PBE0 predicts that CsCaP (P4/nmm) (at 8 GPa) has a theoretical electronic band gap of 3.30 eV. GW (G0W0 from r²SCAN) gives HgTe<sub>2</sub>Zn (P-4m2) ((001) in-plane biaxial strain of +3%) a theoretical electronic band gap of 0.78 eV. SOGGA gives CdMgSe<sub>2</sub> (Cm) a theoretical electronic band gap of 1.45 eV. DFT-r2SCAN predicts that Ni2PtAg3Bi6 (R-3) (-0.5% biaxial strain in the (0001) plane) has a theoretical electronic band gap of 0.00 eV. r²SCAN-L gives cadmium metasilicate (R-3) a theoretical electronic band gap of 2.67 eV. When CdSiO3 (P21/c) is measured, the band gap is 5.1 eV (powder, 10 K, synchrotron UV-VUV luminescence excitation edge). DFT-HSE06 gives CsLaSeTe (R3m) a theoretical electronic band gap of 2.40 eV. DFT (LDA) gives CdLiNaSnTe<sub>4</sub> (I-4) a theoretical electronic band gap of 1.17 eV. HSE03 gives AlB<sub>2</sub>P<sub>3</sub> (P3m1) (pressure: 10 GPa) a theoretical electronic band gap of 0.00 eV. HSE03 predicts that LaNbRu<sub>3</sub>Ta (I4/mmm) has a theoretical electronic band gap of 0.00 eV. DFT-HSE06 predicts that Ag<sub>3</sub>In<sub>4</sub>ZnZr<sub>4</sub> (Imm2) has a theoretical electronic band gap of 0.00 eV. HISS predicts that Ba<sub>2</sub>BrN<sub>2</sub> (C2/c) (under uniaxial strain of -2.4% in the [100] direction, other dimensions fixed) has a theoretical electronic band gap of 0.00 eV. optPBE-vdW gives ScIrNiIn (F-43m) a theoretical electronic band gap of 0.00 eV. DFT-HSE06 predicts that Cl<sub>6</sub>Cs<sub>2</sub>MgSn (Fm-3m) has a theoretical electronic band gap of 3.93 eV. AM05 predicts that GaO<sub>4</sub>Sr<sub>2</sub> (I4/mmm) (same cell size and shape as Sr<sub>2</sub>AlO<sub>4</sub>) has a theoretical electronic band gap of 0.00 eV. PBEsol+DMFT predicts that Hf<sub>2</sub>O<sub>8</sub>SnV (Cmm2) has a theoretical electronic band gap of 0.66 eV. DFT-HSE06 gives LaLiAuAg (R3m) (on the lattice of LaPdAuAg) a theoretical electronic band gap of 0.00 eV.